Computed values

At the PET-OMAD-S (machine-learned potential) level, a two-dimensional crystal of ordered Ta₀.₅Nb₀.₅Se₀.₇₅S₀.₂₅Te shows a formation energy of -0.65 eV/atom.
At the DFT-PBEsol level, ordered CdSe₀.₇₅S₀.₂₅ [P-43m] shows a formation energy of -0.58 eV/atom.
At the r2SCAN+rVV10 level, a two-dimensional crystal of TiOBr [Pmmn] (1 layer) shows a formation energy of -2.45 eV/atom.
According to MACE-MPA-0 (machine-learned potential), Zr₂O₂TeS [P2₁] has a formation energy of -2.27 eV/atom.
At the DFT-PBEsol level, PtNiGeSi [Pmn21] shows a formation energy of -0.52 eV/atom.
According to RPBE, ordered Hf₀.₂₅Zr₀.₂₅Ti₀.₅GeSi [C2] (remark: doubtful: it includes the strain energy of another functional's geometry) has a formation energy of -0.39 eV/atom.
At the DFT (LDA) level, Cs₂AgSbCl₆ double perovskite shows a formation energy of -1.50 eV/atom.
At the DFT-r2SCAN level, Hf4Ni4AlSn [P4/m] (remark: doubtful: it includes the strain energy of another functional's geometry) shows a formation energy of -0.60 eV/atom.
At the rev-vdW-DF2 level, α-GeS shows a formation energy of -0.40 eV/atom. Measurements on it find a formation enthalpy of -69 kJ/mol (298 K).
At the DFT-PBE level, β-Si₃N₄ shows a formation energy of -1.09 eV/atom. In experiments on Si3N4 (P63/m), the formation enthalpy is -828 kJ/mol (powder, 298.15 K, fluorine combustion calorimetry).
According to DFT-PBEsol, MgGeO₃ [C2/m] has a formation energy of -2.16 eV/atom. Measurements on MgGeO3 (phase not stated) find a formation enthalpy of -1208.3 kJ/mol (298 K).
According to DFT-PBE, PdNiAu2 [P4/mmm] has a formation energy of 0.00 eV/atom.
According to DFT-r2SCAN, KInTe2 [I4/mcm] (remark: doubtful: it includes the strain energy of another functional's geometry) has a formation energy of -0.88 eV/atom.
At the DFT (LDA) level, a two-dimensional crystal of ZrTe₂ [P-3m1] (1 layer) shows a formation energy of -0.86 eV/atom.
At the SevenNet-0 (machine-learned potential) level, YTaSe3S3 [Pm] (remark: doubtful: it includes the strain energy of another functional's geometry) shows a formation energy of -0.91 eV/atom.
At the PW91 level, W₃GeSi₅ [Fmm2] (remark: doubtful: it includes the strain energy of another functional's geometry) shows a formation energy of -0.21 eV/atom.